Simulation summary

Calculations on NaAgCdSnS4 (I-4) (on the lattice of NaAgZnSnS4) with r2SCAN (remark: without LO-TO splitting) yield a top zone-centre optical mode of 375 cm^-1.

With PBEsol, we obtain for B2 MnZn (Pm-3m) (remark: without LO-TO splitting) a top zone-centre optical mode of 252 cm^-1.

Calculations on CoMo₂P (#38) with SevenNet-0 (machine-learned potential) (remark: doubtful: it relaxed to a cell whose proportions differ from the given one's by over 8%; without LO-TO splitting) yield a top zone-centre optical mode of 399 cm^-1.

With PBEsol, we obtain for Al₃ZnFeMn (#139) (remark: without LO-TO splitting) a top zone-centre optical mode of 380 cm^-1.

With vdW-DF, we obtain for MgAgLa₂ (#38) (remark: doubtful: it relaxed to a cell whose proportions differ from the given one's by over 8%; without LO-TO splitting) a top zone-centre optical mode of 209 cm^-1.

Calculations on Al₅Pt (#140) with PET-MAD-S 1.6 (machine-learned potential) (remark: without LO-TO splitting) yield a top zone-centre optical mode of 471 cm^-1.

With PBEsol, we obtain for Ga5As4Sb (R3m) (remark: without LO-TO splitting) a top zone-centre optical mode of 262 cm^-1.

Calculations on PtTa₅ (#12) (+0.75% biaxial strain in the (100) plane) with SevenNet-0 (machine-learned potential) (remark: without LO-TO splitting) yield a top zone-centre optical mode of 132 cm^-1.

With PBEsol, we obtain for CdHg₄Se₂Te₃ (#44) (+1% biaxial strain in the (010) plane) (remark: without LO-TO splitting) a top zone-centre optical mode of 166 cm^-1.

When WSe2 (P63/mmc) at ambient pressure is measured, the highest zone-centre phonon is 310 cm⁻¹ (resonant Raman scattering). Calculations on 2H-tungsten diselenide (at 0.5 GPa) with rev-vdW-DF2 (remark: without LO-TO splitting) yield a top zone-centre optical mode of 301 cm^-1.

Calculations on Cd₄ZnBeTe₆ (#8) with PBEsol (remark: without LO-TO splitting) yield a top zone-centre optical mode of 423 cm^-1.

With HSE06, we obtain for MgZr3N (Pmmm) (-1.2% uniaxial strain along [100]) (remark: without LO-TO splitting) a top zone-centre optical mode of 603 cm^-1.

Calculations on InTl₂ScCl₆ (#146) with MACE-MPA-0 (machine-learned potential) (remark: without LO-TO splitting) yield a top zone-centre optical mode of 253 cm^-1.

With MACE-MPA-0 (machine-learned potential), we obtain for CdAgCsO₂ (#12) (on the lattice of CsNaCdO2) (remark: without LO-TO splitting) a top zone-centre optical mode of 393 cm^-1.

Calculations on Al₂Ga₃AsSb₄ (#44) (+1.5% uniaxial strain along [010]) with PBEsol (remark: without LO-TO splitting) yield a top zone-centre optical mode of 335 cm^-1.

With r2SCAN, we obtain for Ir3CuAl4 (P4/mmm) (on the lattice of Co3CuAl4) (remark: without LO-TO splitting) a top zone-centre optical mode of 524 cm^-1.

With r2SCAN, we obtain for Cs2Cd2SSe2 (C2/m) (+2% biaxial strain in the (100) plane) (remark: without LO-TO splitting) a top zone-centre optical mode of 332 cm^-1.

Calculations on Al₃NiRu₂ (#164) with SevenNet-0 (machine-learned potential) (remark: without LO-TO splitting) yield a top zone-centre optical mode of 272 cm^-1.

With PBEsol, we obtain for Sc3CuO6 (P-1) (+3% biaxial strain in the (010) plane) (remark: without LO-TO splitting) a top zone-centre optical mode of 653 cm^-1.

Calculations on W₂Si (#140) with PBEsol (remark: without LO-TO splitting) yield a top zone-centre optical mode of 499 cm^-1.

With r2SCAN, we obtain for PtSTe (#216) (remark: without LO-TO splitting) a top zone-centre optical mode of 320 cm^-1.

Calculations on W₅Ta (#65) (at 6 GPa) with CHGNet 0.3.0 (machine-learned potential) (remark: without LO-TO splitting) yield a top zone-centre optical mode of 132 cm^-1.

Calculations on Ta₄GeSn₃ (#215) with PET-OMat-S (machine-learned potential) (remark: without LO-TO splitting) yield a top zone-centre optical mode of 240 cm^-1.

When ZnO (P63mc) is measured, the highest zone-centre phonon is 552 cm⁻¹ (the silent B1 mode, at 10 K, by inelastic neutron scattering, on a single crystal). Calculations on wurtzite zinc(II) oxide (#186) (+3% shear strain between [1-100] and [11-20]) with HSE06 (remark: without LO-TO splitting) yield a top zone-centre optical mode of 549 cm^-1.